Computed values

Q: What does r²SCAN give for orthorhombic Mn3Pd4Cu in Fmmm?
A: The energy of formation is -0.46 eV/atom.

Task: estimate the r²SCAN result for hexagonal Y2NbIr3 in P6_3/mmc.
Answer: energy of formation -0.87 eV/atom

Task: estimate the r²SCAN result for tetragonal MnCo3Ga4 in P4/mmm.
Answer: energy of formation -0.18 eV/atom

Task: estimate the r²SCAN result for MgRu6P4 in P-6m2.
Answer: energy of formation -0.60 eV/atom

Q: What does r²SCAN give for Fe5CoGa2 in Pbam?
A: The energy of formation is -0.13 eV/atom.

Task: estimate the r2SCAN+rVV10 result for tetragonal ordered Cs2Te0.8S0.2 in I4/m.
Answer: energy of formation -1.23 eV/atom

Q: What does r²SCAN give for monoclinic Cs2Pu3O6 in C2/m?
A: The energy of formation is -2.89 eV/atom.

Q: What does r²SCAN give for tetragonal Ag2CuGeS4 in I-4?
A: The energy of formation is -0.30 eV/atom.

Task: estimate the r²SCAN result for tetragonal ordered Ta0.8Nb0.2 in I4/m.
Answer: energy of formation 0.00 eV/atom

Task: estimate the r2SCAN+rVV10 result for Mg(HSO4)2·H2O in P21/c.
Answer: energy of formation -1.59 eV/atom

Q: What does r²SCAN give for orthorhombic Sr3WN4 in Pbca?
A: The energy of formation is -1.18 eV/atom.

Task: estimate the r2SCAN+rVV10 result for RbCmCl4 in P-1.
Answer: energy of formation -2.54 eV/atom

Q: What does r2SCAN+rVV10 give for tetragonal SrRhSi in P4/nmm?
A: The energy of formation is -0.83 eV/atom.

Task: estimate the r²SCAN result for rhombohedral Ca2Ir3Si in R-3m.
Answer: energy of formation -0.69 eV/atom

Task: estimate the r²SCAN result for monoclinic MgNi3Al9 in C2/m.
Answer: energy of formation -0.33 eV/atom

Task: estimate the r2SCAN+rVV10 result for monoclinic Cs2Sr2USe6 in C2/m.
Answer: energy of formation -1.70 eV/atom

Q: What does r²SCAN give for trigonal CrMnAl in P3m1?
A: The energy of formation is -0.19 eV/atom.

Task: estimate the r²SCAN result for orthorhombic ScTa2Ru5B2 in Cmmm.
Answer: energy of formation -0.64 eV/atom

Q: What does r²SCAN give for CaYIr2Al in Imm2?
A: The energy of formation is -0.84 eV/atom.

Task: estimate the r2SCAN+rVV10 result for monoclinic Cs2NpPu2Se6 in C2/m.
Answer: energy of formation -1.78 eV/atom

Q: What does r²SCAN give for TaNb2Rh3 in P4/mmm?
A: The energy of formation is -0.47 eV/atom.

Q: What does r²SCAN give for orthorhombic LiBa2EuCu4O8 in Amm2?
A: The energy of formation is -1.79 eV/atom.

Q: What does r²SCAN give for monoclinic Tl2OsCl2F4 in C2/m?
A: The energy of formation is -1.65 eV/atom.

Q: What does r2SCAN+rVV10 give for C14H7N4O12Rb in P-1?
A: The energy of formation is -0.36 eV/atom.

Q: What does r²SCAN give for NaCa2RhO4 in Cmmm?
A: The energy of formation is -2.26 eV/atom.

Q: What does r2SCAN+rVV10 give for trigonal YbGeTe3 in P-31m?
A: The energy of formation is -0.74 eV/atom.

As measured, CsBF4 (Pnma) has a formation enthalpy of -1888 kJ/mol (298.15 K, National Bureau of Standards critical evaluation of thermochemical measurements).
Q: What does r²SCAN give for CsBF4 in Pnma?
A: The energy of formation is -3.26 eV/atom.

Q: What does r²SCAN give for monoclinic Tl3NpV2S6 in C2/m?
A: The energy of formation is -1.13 eV/atom.

Task: estimate the r²SCAN result for Sc2ZrMoO8 in Cmmm.
Answer: energy of formation -3.19 eV/atom

Q: What does r2SCAN+rVV10 give for monoclinic ordered GeSe1.5S0.5 in Cm?
A: The energy of formation is -0.28 eV/atom.

Q: What does r²SCAN give for orthorhombic Sr3Mg2In9 in Immm?
A: The energy of formation is -0.44 eV/atom.

Task: estimate the r²SCAN result for orthorhombic TiNbZnSn in Pmmm.
Answer: energy of formation -0.23 eV/atom